DFT results

crystal & symmetry & case & functional & remark & result & observed \\
\hline
Ag₂S & Cmcm & initial space group Cmcm & r²SCAN & - & a-axis length 4.744 angstrom; b 6.989 angstrom; c 7.397 angstrom; ρ 6.711 g/cc; mean nearest-neighbour distance 2.443 angstrom; shortest distance between silver and a neighbouring atom 2.414 angstrom & Ag2S (acanthite, P21/c): density 7.24 g/cm³ \\
Cs₂FeMnS₄ & Imm2 & biaxially strained by -1% in the (001) plane & PBE & not the ground state & a-axis length 7.131 angstrom; b 12.03 angstrom; c 5.459 angstrom; ρ 3.580 g/cc; mean nearest-neighbour distance 2.502 angstrom; shortest bond length from Fe to its first coordination sphere 2.211 angstrom & - \\
ilmenite-type CdO₃Sn & - & - & PBEsol & - & a-axis length 5.493 angstrom; c 14.99 angstrom; ρ 7.098 g/cc; mean nearest-neighbour distance 2.095 angstrom & a = 5.454, c = 14.968 Å (ilmenite); CdO3Sn (perovskite type, Pnma): density 7.615 g/cm³ (X-ray cell volume) \\
LiPtCrF6 & P-31c & - & PBE+U & - & a-axis length 5.208 angstrom; c 9.431 angstrom & - \\
ZrTe5 & Cmcm & - & PBE+D3(BJ) & - & a-axis length 3.970 angstrom; b 14.32 angstrom; c 13.60 angstrom; ρ 6.265 g/cc; mean nearest-neighbour distance 2.893 angstrom & a = 3.98, b = 14.5, c = 13.72 Å (orthorhombic Cmcm, earlier experimental structure determination, on the paper's own axes), density 6.079 g/cm³ (298 K, pycnometry) \\
CoF₂O₂Te & C2/c & - & PBE+U & - & a-axis length 12.06 angstrom; b 5.205 angstrom; c 5.283 angstrom; β (conventional cell) 110.1 ° & - \\
2H delafossite AgCoO₂ & - & biaxially strained by +1.5% in the (0001) plane & PBEsol & - & a-axis length 2.885 angstrom; c 12.13 angstrom; ρ 7.550 g/cc; mean nearest-neighbour distance 1.956 angstrom; shortest bond length from Co to its first coordination sphere 1.907 angstrom; largest Co–ligand distance in the first coordination shell 1.907 angstrom & - \\
Al₂B₂N₃Sb & Amm2 & - & PBEsol & - & a-axis length 2.917 angstrom; b 7.666 angstrom; c 10.14 angstrom; ρ 3.507 g/cc; mean nearest-neighbour distance 1.661 angstrom; shortest bond length from B to its first coordination sphere 1.432 angstrom & - \\